FeIn3 (space group P42/mnm), on the lattice of RuIn3 / SevenNet-0 (machine-learned potential) / elastic stiffness constant C44: 12.74 GPa / ν_H: 0.371 / aggregate compressional wave velocity V_P: 2.392 km s⁻¹ / isotropic aggregate V_S: 1.083 km s⁻¹ / θ_D from the mean sound velocity: 127.4 K
LiYI4 (space group P21/m) / r²SCAN+D3(BJ) / energy relative to the ordered P2/m structure: 78.05 meV atom⁻¹
Cd3Zn3Se5Te (space group P3m1), +1.6% biaxial strain in the (0001) plane, other dimensions held / PET-MAD-S 1.6 (machine-learned potential) / total energy per atom referenced to zero strain: 4.735 meV atom⁻¹ / direction-averaged in-plane stress σ_ip (positive for tension): 1.717 GPa
SnZrBr6 (space group C2/m) / rev-vdW-DF2 / enthalpy of formation: -1.4 eV/atom
MnRh2SO8 (space group P2/m, no. 10) / DFT (r2SCAN) / near-Fermi-level density of states (DOS, window half-width ≈ 0.4 eV): 0.309 states/eV per atom / spin polarisation near the Fermi level: 35.33 % / largest local magnetic moment (spin contribution): 3.084 μ_B
PbHgTe2 (space group C2, no. 5) / hybrid DFT (HSE06) / calculated electronic band gap: 0.0 eV
Ti2Al3Pt3 (space group R-3m) / DFT (r2SCAN) / V/N: 15 Å3/atom
zinc aluminate spinel (space group Fd-3m, no. 227), (111) biaxial strain, ε = +1.2% / hybrid DFT (HSE06) / a: 8.139 Å / mass density: 4.519 g cm⁻³ / average nearest-neighbor distance ⟨d_NN⟩: 1.927 Å / shortest Al–neighbor distance in the first coordination shell: 1.919 Å / longest Al bond length in the first coordination shell: 1.930 Å / strain along the (111) plane normal: -0.662 %; vs expt.: unstrained ZnAl2O4 (gahnite, Fd-3m): density 4.6 g/cm³ (specific gravity); unstrained ZnAl2O4 (gahnite, spinel, Fd-3m): a = 8.085 Å (299 K, X-ray diffraction)
C2H3AgClN (space group P21/m, no. 11) / HSE06+D3 / a: 3.955 Å / lattice parameter b: 6.544 Å / unit-cell parameter c: 8.965 Å / mass density: 2.667 g cm⁻³ / average nearest-neighbor distance ⟨d_NN⟩: 1.388 Å / interaxial angle β in the conventional cell: 98.26 °
Au7Pd2In2 (space group Immm, no. 71) / DFT-PBEsol / enthalpy of formation: -0.2 eV/atom
ZrCo7 (space group P-6m2, no. 187), cell parameters taken from TiCo7 / DFT-PBEsol / near-Fermi-level density of states (DOS, window half-width ≈ 0.2 eV): 1.181 states/eV per atom / spin polarisation near the Fermi level: -38.98 % / arithmetic mean of the Voigt and Reuss shear moduli: 93.60 GPa / Young's modulus E in the Hill approximation: 251.8 GPa / elastic stiffness constant C11: 390.7 GPa / elastic stiffness constant C12: 246.3 GPa
Cs2InSb (space group P21/m), +1% uniaxial strain along [010] / RS-DDH / calculated lowest direct band-gap energy E_dir: 0.962 eV
Cd4Mg3S2Se5 (space group R3m, no. 160), (11-20) biaxial strain, ε = +1.2% / hybrid DFT (HSE06) / calculated electronic band gap: 0.8 eV
Rb2CdPbTe4 (space group I-42m) / BLYP+D3 / V/N: 39 Å3/atom
Fe7Ni2 (space group P-3m1, no. 164), (0001) biaxial strain, ε = +1.2% / DFT-PBEsol / strain along the (0001) plane normal: -0.673 %
Mn3B (space group Pnma, no. 62), cell parameters taken from Mn3C / WC / near-Fermi-level density of states (DOS, window half-width ≈ 0.4 eV): 1.092 states/eV per atom
MnS (space group I-4m2) / SCAN / calculated electronic band gap: 2.0 eV
Na4UO5 (space group I4/m), +2.25% uniaxial strain along [001] / DFT (r2SCAN) / low-frequency dielectric constant: 12
L10 PtFe (space group P4/mmm), +1.6% biaxial strain in the (001) plane / PET-OMat-S (machine-learned potential) (remark: not the ground state) / V/N: 13 Å3/atom; vs expt.: unstrained PtFe (P4/mmm): volume 13.70 Å³/atom (diffraction)
Ga4NP3 (space group P3m1, no. 156), at 6 GPa / DFT (r2SCAN) / a: 3.626 Å / unit-cell parameter c: 11.96 Å / mass density: 4.704 g cm⁻³ / average nearest-neighbor distance ⟨d_NN⟩: 2.169 Å / shortest Ga–neighbor distance in the first coordination shell: 1.941 Å / longest Ga bond length in the first coordination shell: 2.317 Å
MnSn6 (space group Cmcm, no. 63), at 1 GPa / DFT (r2SCAN) / a: 8.973 Å / lattice parameter b: 6.722 Å / unit-cell parameter c: 11.62 Å / mass density: 7.272 g cm⁻³ / average nearest-neighbor distance ⟨d_NN⟩: 2.897 Å / shortest Mn–neighbor distance in the first coordination shell: 2.812 Å
Ag3Cu3Sn2 (space group R3m, no. 160), at 3 GPa / DFT (r2SCAN) / near-Fermi-level density of states (DOS, window half-width ≈ 0.2 eV): 0.209 states/eV per atom
La2PdCuSb2O2 (space group P-4m2, no. 115) / MACE-MPA-0 (machine-learned potential) / enthalpy of formation: -1.8 eV/atom
MgHf3Pt2 (space group P4/mmm, no. 123) / HSE12s / near-Fermi-level density of states (DOS, window half-width ≈ 0.2 eV): 0.587 states/eV per atom